* Ca$_{2}$Se$_{4}$Sn in Cmmm: HSEsol calculated electronic band gap 1.18 eV
* Sr$_{2}$Ta$_{2}$O$_{7}$ (strontium pyrotantalate) in Cmcm: r²SCAN+rVV10 calculated electronic band gap 3.44 eV [experimental value: band gap 4.6 eV]
* ZnAl2O4 spinel in Fd-3m: r²SCANh calculated electronic band gap 5.79 eV
* Na$_{4}$Se$_{4}$Zr in P4$_{2}$/nmc: r²SCAN+rVV10 calculated electronic band gap 2.69 eV